First-principles data

According to PBE, ordered Ta0.5Nb0.5As0.5P0.5 [Cm] (under -0.75% of biaxial strain in the (010) plane (on the ordered crystal's own axes)) has an average DOS within approximately ±0.4 eV of the Fermi level of 0.235 states/eV per atom.
According to PBE, TiSiC2(11-20) [P3m1] (8.1 Å film) has an ionisation energy of 4.3 eV.
At the r2SCAN level, a nanosheet of Hf2TiSnS8 [Cm] (2 layers) (remark: doubtful) shows an E_vac − E_CBM of 5.7 eV.
According to PBEsol, a Cu_i^0 center in Y3InN4 [Pmmm] (32-atom cell) has a maximum displacement of a host atom from its unrelaxed position of 0.759 Å.
According to r2SCAN, PbCdSSe [R3m] (remark: doubtful) has an electron band mass of 0.33 m_0.
As measured, FeSb2 (Pnnm) has a = 5.828, b = 6.533, c = 3.196 Å (300 K, synchrotron powder diffraction, on the paper's own axes) and a density of 8.27 g/cm³ (marcasite, from X-ray cell). At the PBEsol level, FeSb2 [Pnnm] shows a lattice parameter a of 5.774 Å, a unit-cell edge length b of 6.429 Å, a c of 3.119 Å, a density ρ of 8.588 g/cm³, a mean distance to the closest neighbouring atom of 2.525 Å and a minimum distance between any two atoms of 2.525 Å.
According to PBEsol, InCu3O2(100) [P2] (13.6 Å film) has a mean distance to the closest neighbouring atom of 1.902 Å, a distance between the top and bottom atomic planes of the slab of 12.06 Å and a minimum distance between any two atoms of 1.793 Å.
According to PET-MAD-S 1.6 (machine-learned potential), spinel MgIn2S4 has an enthalpy of formation of -1.1 eV per atom.
According to WC, the (001) surface of galena (PbS) [Fm-3m] (11.9 Å film) (remark: doubtful: it includes the strain energy of another functional's geometry) has an E_surf of 0.3 J m-2.
In experiments on MgCr2O4 (I41/amd), the ordered moment is 1.94 μB (for Cr, neutron diffraction). At the PBEsol+U level, MgCr2O4 [I4_1/amd] shows a maximum atom-resolved spin moment of 2.750 μ_B.
At the PBE level, SiGeAs2O [P2_1] (remark: doubtful: it includes the strain energy of another functional's geometry) shows an enthalpy of formation of -0.5 eV per atom.
In experiments on undoped Mg2Si (cubic, Fm-3m), the band gap is 0.77 eV. At the r2SCAN level, a neutral O interstitial in Mg2Si [Fm-3m] (24-atom cell) shows a theoretical largest gap near EF of 0.202 eV and a theoretical gap between the highest occupied and lowest unoccupied levels of 0.202 eV.
According to TPSS, FePt2Ni [Pmm2] has a total magnetic moment per atom of 1.1 μB per atom.
At the PBEsol level, a Ga_P^0 center (site 2 of 5) in ordered In0.8Ga0.2P [Cm] (30-atom cell) shows an average outward displacement of the defect's nearest neighbors of 0.050 Å and a maximum displacement of a host atom from its unrelaxed position of 0.126 Å.
According to optB86b-vdW, FeS(001) [Pnma] (8.4 Å film) (remark: doubtful) has an average DOS within approximately ±0.2 eV of the Fermi level of 1.021 states/eV per atom.
At the HSE03 level, a Mn_Ga center in GaAs [P3m1] (1 in 18) shows a net spin magnetic moment per cell of 4 μ_B and a maximum atom-resolved spin moment of 4.192 μ_B.
Measurements on SnO2 (P42/mnm) find an ionisation energy of 7.9 eV (valence band maximum relative to vacuum). At the PBE level, rutile SnO2(100) [P4_2/mnm] (9.7 Å film) shows an ionisation energy of 8.0 eV.
According to LDA, ordered Sr3Mg0.5Cd0.5IrO6 [R32] has a mean atomic volume of 13 Å³ per atom.
At the r2SCAN level, a V_Ta^0 center in WC-type TaN (36-atom cell) shows an average DOS within approximately ±0.4 eV of the Fermi level of 0.170 states/eV per atom.
At the r2SCAN level, Ag3Pb [Fm-3m] shows a mean atomic volume of 20 Å³ per atom.
According to LDA, a Se_Te^0 center (site 1 of 2) in ordered In0.25Ga0.75Te0.25Se0.75 [P1] (32-atom cell, from the pure elements) (remark: doubtful: it includes the strain energy of another functional's geometry) has an E_f of -0.4 eV.
At the SevenNet-0 (machine-learned potential) level, a Sn_V^0 center in VSnSe4 [P2/m] (24-atom cell, from the pure elements) (remark: doubtful: it includes the strain energy of another functional's geometry) shows an E_f of 1.4 eV.
At the r2SCAN level, BaSr3S6 [Imm2] shows an enthalpy of formation of -1.9 eV per atom.
At the PBE level, MgSiO3(11-20) [R3c] (4.9 Å film) shows an ionisation energy of 6.3 eV.
At the LDA level, Fe2Ni(10-10) [P-3m1] (10.1 Å film) (remark: doubtful) shows an average DOS within approximately ±0.2 eV of the Fermi level of 1.238 states/eV per atom, a spin polarisation of the electronic states near the Fermi level of -28.89 % and a maximum atom-resolved spin moment of 2.588 μ_B.
Experimentally, MgZn2O3 (alloy, P63mc) has a band gap of 3.99 eV (film, optical transmission). At the HSE06@PBE level, a Zn_Mg^0 center (site 1 of 2) in MgZn2O3 [P3m1] (36-atom cell) shows a theoretical largest gap near EF of 2.989 eV and a theoretical gap between the highest occupied and lowest unoccupied levels of 2.989 eV.
At the PBE level, Ni2SbTe2 [P6_3/mmc] shows an enthalpy of formation of -0.3 eV per atom.
In the lab, SiO2 (amorphous) shows an ionisation energy of 9.4 eV. At the PBE level, the (0001) surface of quartz (SiO2) [P3_221] (9.1 Å film) shows an ionisation energy of 8.4 eV.
According to optB88-vdW, a nanosheet of Zn2NCl [R3m] (1 layer) (remark: doubtful) has an E_vac − E_CBM of 3.9 eV.
According to PBE, a Na_Hf center in HfTiBN [R3m] (1 in 7) has an average DOS within approximately ±0.4 eV of the Fermi level of 0.313 states/eV per atom.
At the r2SCAN level, a neutral Si vacancy in PbSiC2 [P-4m2] (32-atom cell) shows a theoretical gap between the highest occupied and lowest unoccupied levels of 0.000 eV.
According to PBE, an As_Se center in ordered Cd0.5Hg0.5S0.5Se0.5 [R3m] (25% As) has a lattice parameter a of 4.290 Å, a c of 21.30 Å, an average distance from the dopant site to its 4 nearest neighbors of 2.614 Å and a change in average atomic volume of -0.384 %.